Q: What does PBE0 give for AlVO<sub>4</sub> (aluminum vanadium oxide) (No. 113)?
A: The computed band-gap energy is 2.79 eV.

Q: What does HSE06@PBE give for CdZn2S2Se (P3m1) (+1.2% biaxial strain in the (0001) plane)?
A: The computed band-gap energy is 1.66 eV.

In the lab, unstrained BN (hexagonal, P63/mmc) shows a band gap of 5.96 eV (indirect).
Q: What does GW (G0W0@PBE) give for hexagonal BN (+1% [1-100] uniaxial strain)?
A: The computed band-gap energy is 5.02 eV.

Q: What does r²SCAN give for ordered MgBr<sub>1.5</sub>I<sub>0.5</sub> (No. 156) (uniaxial ε_[11-20] = +3%, ε<sub>⊥</sub> = 0)?
A: The computed band-gap energy is 3.73 eV.

Task: estimate the SCAN result for Li3Al2 (R-3m) (+2% biaxial strain in the (0001) plane).
Answer: computed band-gap energy 0.00 eV

Task: estimate the LDA result for InGaSe2 (R3m) (-2.4% biaxial strain in the (0001) plane, other dimensions held).
Answer: computed band-gap energy 0.69 eV

Q: What does GGA-PBEsol give for Ni<sub>9</sub>Al<sub>3</sub>C (nickel aluminum carbide) (No. 123) (external pressure of 6 GPa)?
A: The computed band-gap energy is 0.00 eV.

Experimentally, unstrained FeAs (Pnma) has a band gap of 0 eV (metallic, no gap).
Task: estimate the LAK result for westerveldite (FeAs) (+1.5% (100) biaxial strain, out-of-plane dimension fixed).
Answer: computed band-gap energy 0.00 eV

Q: What does PBE0 give for Pb<sub>3</sub>ZrTi<sub>2</sub>O<sub>9</sub> (lead zirconium titanium oxide) (No. 99) (uniaxial ε_[001] = +2.4%, ε<sub>⊥</sub> = 0)?
A: The computed band-gap energy is 3.91 eV.

Q: What does LDA give for the rubidium lithium barium selenide RbLi2BaSe4 (I4mm, tetragonal)?
A: The computed band-gap energy is 0.00 eV.

Task: estimate the HSE06@PBE result for NaLiNb2O6 (R3) (+0.75% shear strain between [0001] and [1-100]).
Answer: computed band-gap energy 5.11 eV

Experiment gives unstrained InSb (ZnS type, F-43m) a band gap of 0.17 eV (298 K).
Q: What does HSE give for InSb (indium antimonide) (uniaxial ε_[111] = +1%, ε<sub>⊥</sub> = 0)?
A: The computed band-gap energy is 0.00 eV.